Calculated properties

Nb2O5 (P2/m) by revPBE -> calculated min. direct gap 2.558 eV [experimental value: Nb2O5 (orthorhombic, Pbam): band gap = 3.5 eV]
TiSn₃S₄Se₄ (C2/m), under biaxial strain of +1% in the (010) plane by GGA-PBEsol -> volume per atom 24.0 Å³/atom
NbTaCSi (R3m) by GGA-PBE -> ρ 9.168 g/cm3, average distance from each atom to its closest neighbor 2.326 Å, unit cell dimension a 3.162 Å, lattice parameter c 19.70 Å, avg. NN distance at the Nb site (3 neighbors) 2.184 Å
Sc₂S₂Se (P3̄m1) by HSE -> calculated min. direct gap 2.325 eV
calcite-type AlBO3 (R-3c) by GGA-PBE -> calculated min. direct gap 5.965 eV
zinc-blende CdTe (F-43m) by GW (G0W0 from PBE) -> calculated VBM–CBM gap 1.33 eV [experimental value: band gap = 1.44 eV (cubic, direct)]
In₅P₂As₃ (Imm2), under biaxial strain of +1% in the (010) plane by GGA-PBE -> E(ε) − E(0) 1.822 meV/atom, mean in-plane normal stress in the tension-positive convention 1.015 GPa
titanium dioxide (P3₂21) by HSE03 -> calculated min. direct gap 4.801 eV [experimental value: TiO2 (anatase, I41/amd): smallest direct gap = 3.5 eV]
HfZrS4, sheet, +0.8% uniaxial strain along a shortest lattice vector by GGA-PBEsol -> E_vac − E_CBM 5.31 eV
cubic PbTiO3 (Pm-3m) by GGA-PBEsol (remark: doubtful) -> electron band mass 0.65 m_e
4H-zinc sulfide, P63mc before relaxation by LDA -> calculated VBM–CBM gap 1.79 eV [experimental value: band gap = 3.85 eV (4H)]
Ge₃SSeTe (Imm2) by PET-OMat-S (machine-learned potential) -> lowest q = 0 optical phonon frequency ν_opt (minus sign if imaginary) -99.81 cm⁻¹
niobium dioxide (I4₁/amd), +3% uniaxial deformation along [001] by GGA-PBEsol -> average lateral strain -0.168 %
SnSiO4 (P321) by PBE0 -> calculated VBM–CBM gap 4.93 eV
ferruccite (sodium tetrafluoroborate) (Cmcm) by GGA-PBE (remark: doubtful) -> cell length b 6.314 Å [experimental value: a = 6.842, b = 6.272, c = 6.795 Å (293 K, synchrotron powder XRD, on the paper's own axes)]
ScCu₂InO₄ (P3̄m1) by GGA-PBE (remark: doubtful) -> ε(0) 11.9